Calculated properties

| Compound | Symmetry | Case | Theory | Result | experiment |
|---|---|---|---|---|---|
| monoclinic HfCr$_2$TiN$_2$ | Pm | [100]–[010] shear strain: +1.5% | r²SCAN | density of states within about 0.2 eV of the Fermi level 0.323 states/eV per atom; spin polarisation near the Fermi level -28.76 %; largest spin moment on one atom 1.601 μB | - |
| orthorhombic Se | C222$_1$ | uniaxially strained by -3% along [010] | GW (G0W0 from r2SCAN) | calculated smallest direct gap 2.113 eV | unstrained Se (P3221): smallest direct gap = 1.95 eV (at an unstated temperature) |
| triclinic TaVTi$_2$Se$_8$ | P$\bar{1}$ | lattice parameters set to TaVSn$_2$Se$_8$ values | SCAN+rVV10 | net magnetic moment 0.17 μB/atom | - |
| rhombohedral FeCoF$_6$ | R$\bar{3}$ | - | HISS | calculated band gap 5.01 eV | - |
| monoclinic Sc$_2$Zr$_2$Se$_3$S$_3$ | Pm | - | BEEF-vdW | volume 23.4 Å³/atom | - |
| monoclinic ReAu$_3$Cu | C2/c | (100) plane strained biaxially by -1% | HSE12s | calculated band gap 0.00 eV | - |
| cubic Pt$_7$Co | Fm$\bar{3}$m | - | PET-OMat-S (machine-learned potential) | longitudinal speed of sound in a polycrystal 3.962 km/s; transverse speed of sound in a polycrystal 1.797 km/s; elastic Debye temperature 243.7 K | - |
| scheelite-type YVO$_4$ | - | (100) plane strained biaxially by +2.4% | r²SCAN | hole mass (harmonic mean over directions) 2.189 m_e; energy relative to the unstrained cell 8.694 meV/atom; mean in-plane stress, positive in tension 4.943 GPa | - |